Computed values

CrB-type MoB, uniaxially strained by -1.6% along [010] | DFT-r2SCAN | V/N 10 Å³/atom [lab value: unstrained MoB (I41/amd): volume 10.23 Å³/atom (diffraction)]